According to r2SCAN, CO<sub>6</sub>Si<sub>2</sub> (space group C222) has a formation energy of -2.3 eV/atom. At the SevenNet-l3i5 (machine-learned potential) level, MoN<sub>2</sub>W (space group Pmc2<sub>1</sub>) shows a formation energy of -0.3 eV/atom. According to MACE-MPA-0 (machine-learned potential), CuTi (space group P3m1) (remark: without LO-TO splitting) has a highest optical phonon frequency at Γ of 228 1/cm. According to LDA, Al<sub>4</sub>CoNi<sub>3</sub> (space group R3) (remark: doubtful: it includes the strain energy of another functional's geometry) has a formation energy of -0.6 eV/atom. According to LDA, Mg<sub>6</sub>S<sub>5</sub>Se (space group P3m1) (biaxial ε<sub>∥</sub> = +1%, (10-10) plane) has a hole eff. mass (directional harmonic avg.) of 0.629 m₀. According to LDA, AgCuIn4 (space group I422) has an average volume per atom of 20 Å³/atom. According to WC, Ag<sub>2</sub>O<sub>2</sub>Pb (space group C2/c) has an effective mass of electrons of 0.44 m₀. At the PBE level, CoRu (space group P3m1) (remark: doubtful) shows an average volume per atom of 13 Å³/atom. At the MACE-MPA-0 (machine-learned potential) level, a sheet of WMoS4 shows an average two-dimensional elastic modulus E<sub>2D</sub> of 147.0 N/m. At the optB88-vdW level, NbSi<sub>2</sub>V (space group Pmmm) shows a density of states within about 0.2 eV of the Fermi energy of 0.658 states/eV per atom. Experiment gives SbY (Fm-3m) a volume of 29.28 Å³/atom (diffraction). According to PBE, rock-salt SbY has an average volume per atom of 30 Å³/atom. According to PBEsol, MoN<sub>5</sub>Nb<sub>2</sub>Ti<sub>2</sub> (space group Cm) (biaxial ε<sub>∥</sub> = +3.6%, (001) plane) has a lattice constant a of 10.58 angstrom, a unit-cell edge length b of 3.100 angstrom, a c of 7.288 angstrom, a density of 7.192 g/cm^3, a mean nearest-neighbour (NN) spacing of 2.117 angstrom and a smallest first-neighbour distance of titanium of 2.065 angstrom. At the r²SCAN+rVV10 level, C<sub>5</sub>GePb<sub>6</sub> (space group P3m1) shows a density of states within about 0.4 eV of the Fermi energy of 0.297 states/eV per atom. According to PET-OMAD-S (machine-learned potential), N<sub>5</sub>Nb<sub>2</sub>Ti<sub>3</sub> (space group R-3m) (biaxial ε<sub>∥</sub> = -1.6%, (10-10) plane) has an average volume per atom of 10 Å³/atom. At the HSE06@PBE level, InGa2N3 (space group Cm) (-1% uniaxial strain along [010]) shows a computed VBM–CBM gap of 1.7 eV. At the PBE level, IrNiRu<sub>2</sub>Si<sub>8</sub> (space group R3m) shows a computed VBM–CBM gap of 0.0 eV. According to r2SCAN, AuLa (space group Cmcm) (biaxial ε<sub>∥</sub> = -1%, (001) plane) (remark: without LO-TO splitting) has a highest optical phonon frequency at Γ of 124 1/cm. According to PBEsol, BaHfMgO<sub>6</sub>Ti (space group Pmmm) has an effective mass of electrons of 0.48 m₀. According to PBEsol, S<sub>5</sub>Sb<sub>4</sub>Se (space group P2<sub>1</sub>/m) has a hole eff. mass (directional harmonic avg.) of 1.457 m₀. According to WC, MnCoPdNi (space group Pmm2) has a magnetic moment of 1.5 μ_B/atom. At the PBE level, In<sub>6</sub>LaMn<sub>3</sub> (space group P2<sub>1</sub>/m) shows a magnetic moment of 0.0 μ_B/atom. When unstrained CSi (phase not stated) is measured, the static permittivity is 10 (300 K). At the PBEsol level, 2H-CSi (uniaxially strained by -1.2% along [1-100]) shows a static dielectric constant ε<sub>0</sub> of 11. According to r²SCAN+D3(BJ)-ATM+SOC, Al3B5N8 (space group P3m1) (remark: doubtful: it includes the strain energy of another functional's geometry) has a formation energy of -0.6 eV/atom. At the WC level, TiVGe2 (space group R-3m) shows a density of states within about 0.2 eV of the Fermi energy of 0.783 states/eV per atom and an average v<sub>F</sub> of 2.493 10⁵ m/s.